Computed values

GaAl₂As₂Sb in #119 was studied in GW (G₀W₀@PBEsol), where its computed E_gap equals 1.66 eV.
Within mBJ, scheelite-type CaMoO4 in I41/a (+0.5% biaxial strain in the (110) plane) is found to have a computed E_gap of 4.31 eV. Experimentally, unstrained CaMoO4 (I41/a) has a band gap of 3.87 eV (powder, optical band gap).
marcasite-type FeSe2 in Pnnm (+3% biaxial strain in the (010) plane) was studied in MN15-L, where its computed E_gap equals 0.99 eV. In experiments on unstrained FeSe2 (orthorhombic, Pnnm), the band gap is 1.0 eV.
Within evGW0@r2SCAN, Ca2HgZnSe4 in R3m is found to have a computed E_gap of 1.58 eV.
Within PBEsol, YGa₂AlN₄ in #25 (at the lattice parameters of ScGa₂AlN₄) is found to have a computed E_gap of 1.82 eV.
TlRbSe in #216 was studied in DD-RSH-CAM, where its computed E_gap equals 2.28 eV.
Cu2InAlS4 in I-42m was studied in HSE12s, where its computed E_gap equals 2.07 eV.
Within HSE06, Hf4PdIn in P2/m is found to have a computed E_gap of 0.00 eV.